## B33 ZrNi in #63
vdW-DF3-opt2 results
longitudinal speed of sound: 5.13 km/s
transverse speed of sound: 2.27 km/s
Debye temperature: 294 K
lab value: Debye temperature 270 K (CrB type)

## Ir3Ge7-type Mo3Sb7
SCAN results
longitudinal speed of sound: 4.86 km/s
transverse speed of sound: 2.54 km/s
Debye temperature: 302 K
lab value: Debye temperature 283 K (polycrystal, calorimetric, relaxation calorimetry)

## rocksalt LaN
BEEF-vdW results
longitudinal speed of sound: 5.56 km/s
transverse speed of sound: 3.12 km/s
Debye temperature: 388 K
lab value: Debye temperature 300 K (B1, calorimetric, computed per mole of metal atoms, not per mole of all atoms, low-temperature specific heat)

## CaO
vdW-DF3-opt2 results
longitudinal speed of sound: 8.08 km/s
transverse speed of sound: 4.88 km/s
Debye temperature: 672 K
lab value: longitudinal speed of sound 8.118 km/s (rock salt, 298 K, Hill average of single-crystal constants, ultrasonic pulse), transverse speed of sound 4.93 km/s (rock salt, polycrystal), Debye temperature 674.9 K (rock salt, single crystal, 298 K, from elastic constants, Hill average from single-crystal constants)

## AlSb
vdW-DF-cx results
longitudinal speed of sound: 4.69 km/s
transverse speed of sound: 2.63 km/s
Debye temperature: 280 K
lab value: longitudinal speed of sound 4.85 km/s (298 K), transverse speed of sound 2.84 km/s, Debye temperature 292 K (zincblende, 300 K)

## cubic VO
BEEF-vdW results
longitudinal speed of sound: 6.48 km/s
transverse speed of sound: 3.29 km/s
Debye temperature: 455 K
lab value: Debye temperature 614 K

## rocksalt EuS
vdW-DF3-opt2 results
longitudinal speed of sound: 4.29 km/s
transverse speed of sound: 2.60 km/s
Debye temperature: 289 K
lab value: Debye temperature 276 K (NaCl type, from elastic constants)

## Si
revPBE+D3 results
remark: D3 may have made this false
longitudinal speed of sound: 8.69 km/s
transverse speed of sound: 5.20 km/s
Debye temperature: 631 K
lab value: longitudinal speed of sound 9.04 km/s, transverse speed of sound 5.34 km/s, Debye temperature 645 K (cubic, single crystal)

## Nd3Ni13B2 in #191
optB86b-vdW results
longitudinal speed of sound: 5.45 km/s
transverse speed of sound: 2.91 km/s
Debye temperature: 411 K
lab value: Debye temperature 285.9 K (from data over 0.3-300 K)

## hexagonal WC in P-6m2
MS2 results
longitudinal speed of sound: 7.17 km/s
transverse speed of sound: 4.36 km/s
Debye temperature: 656 K
lab value: longitudinal speed of sound 6655 m/s, transverse speed of sound 4.18 km/s (ultrasonic), Debye temperature 621 K (calorimetric, per gram-atom of alloy, low-temperature heat capacity)

## GdRh2Si2 in #139
BEEF-vdW results
longitudinal speed of sound: 5.64 km/s
transverse speed of sound: 3.26 km/s
Debye temperature: 419 K

## MgO
r2SCAN results
longitudinal speed of sound: 9.82 km/s
transverse speed of sound: 6.13 km/s
Debye temperature: 953 K
lab value: longitudinal speed of sound 9.67 km/s (rock salt, 300 K, Hill average of single-crystal constants, ultrasonic pulse), transverse speed of sound 5.968 km/s (polycrystal, 99.95% dense, 295 K, ultrasonic interferometry), Debye temperature 946 K (periclase, single crystal)

## RbOs2O6 in #227
BLYP results
longitudinal speed of sound: 5.78 km/s
transverse speed of sound: 3.38 km/s
Debye temperature: 450 K
lab value: Debye temperature 230 K (beta-pyrochlore, powder, 1 K, calorimetric, specific heat)

## AuCu3-type YbIn3
optB86b-vdW results
longitudinal speed of sound: 3.17 km/s
transverse speed of sound: 1.84 km/s
Debye temperature: 209 K

## PtHg2 in #123
vdW-DF-cx results
longitudinal speed of sound: 3.11 km/s
transverse speed of sound: 1.42 km/s
Debye temperature: 166 K
lab value: Debye temperature 167 K (tetragonal, 199Hg Mössbauer recoil-free fraction)

## rocksalt AgCl in #225
LDA results
longitudinal speed of sound: 3.62 km/s
transverse speed of sound: 1.20 km/s
Debye temperature: 143 K
lab value: longitudinal speed of sound 3.132 km/s (rock salt, 293 K, Hill average of single-crystal constants, ultrasonic pulse), transverse speed of sound 1.206 km/s (rock salt, 300 K, Hill average of single-crystal constants, ultrasonic pulse), Debye temperature 183 K (298 K, calorimetric, fitted to room-temperature data)

## rocksalt PbTe
AM05 results
longitudinal speed of sound: 3.06 km/s
transverse speed of sound: 1.79 km/s
Debye temperature: 174 K
lab value: longitudinal speed of sound 2900 m/s, or 2.9 km/s (NaCl type), transverse speed of sound 1610 m/s (rock-salt, ultrasonic), Debye temperature 176.7 K (rock salt, 0 K, from elastic constants, ultrasonic wave velocity)

## Ba2BiFeS5 in #62
revPBE results
longitudinal speed of sound: 3.19 km/s
transverse speed of sound: 1.86 km/s
Debye temperature: 199 K

## C15 HfZn2 in Fd-3m
LAK results
longitudinal speed of sound: 4.63 km/s
transverse speed of sound: 2.74 km/s
Debye temperature: 352 K
lab value: Debye temperature 289 K (cubic Laves, MgCu2 type, calorimetric, low-temperature heat capacity)

## Ba2NiWO6 in Fm-3m
AM05 results
longitudinal speed of sound: 5.46 km/s
transverse speed of sound: 3.00 km/s
Debye temperature: 424 K

## α-La2S3
BEEF-vdW results
longitudinal speed of sound: 4.74 km/s
transverse speed of sound: 2.53 km/s
Debye temperature: 285 K
lab value: Debye temperature 317 K (α)

## V2CAs in P63/mmc
PBE results
longitudinal speed of sound: 7.34 km/s
transverse speed of sound: 4.18 km/s
Debye temperature: 601 K
lab value: Debye temperature 444 K (211 MAX phase, calorimetric)

## PdIn in #221
BLYP results
longitudinal speed of sound: 3.33 km/s
transverse speed of sound: 1.29 km/s
Debye temperature: 161 K

## γ-CuI in #216
MS2 results
longitudinal speed of sound: 3.33 km/s
transverse speed of sound: 1.65 km/s
Debye temperature: 183 K
lab value: longitudinal speed of sound 2.797 km/s (zincblende, single crystal, 300 K, Hill average of single-crystal constants, ultrasonic pulse), Debye temperature 181 K (zincblende)